{"formula": "copper scandium sulfide CuScS2", "sg": "P-4m2", "xc": "r²SCANh", "calculated minimum direct band gap [eV]": 2.816, "median optical transition energy E_med [eV]": 5.451, "expt.": "CuScS2 (P3m1): smallest direct gap = 2.3 eV (optical absorption)"}